Calculated properties

P2S2F3 (space group Cm) was studied in r2SCAN+D4, where its formation energy equals -1.48 eV per atom.
Within r2SCAN, Ti2CoAu2 (space group I4/mmm) is found to have a formation energy of -0.42 eV per atom.
CoZn2As (space group P42/mnm) was studied in r2SCAN, where its formation energy equals 0.00 eV per atom.
Na3VO4 (space group I-42m) (nonmagnetic calculation) was studied in r2SCAN, where its formation energy equals -2.29 eV per atom. In experiments on Na3VO4 (phase not stated), the formation enthalpy is -1757.9 kJ/mol (298 K).
Cs4BiSbCl12 (space group P4/mmm) was studied in r2SCAN+rVV10, where its formation energy equals -1.73 eV per atom.
Within PBE, MgCl2 (space group Pnma) is found to have a formation energy of -1.89 eV per atom. Measurements on MgCl2 (R-3m) find a formation enthalpy of -2.216 eV/atom (298 K, experimental value from the JANAF tables).
Sn (space group C2/m) was studied in r2SCAN, where its formation energy equals 0.07 eV per atom. Measurements on Sn (grey, Fd-3m) find a formation enthalpy of -2.1 kJ/mol (relative to white Sn).
GdRu2B2 (space group Fddd) was studied in r2SCAN, where its formation energy equals -0.59 eV per atom.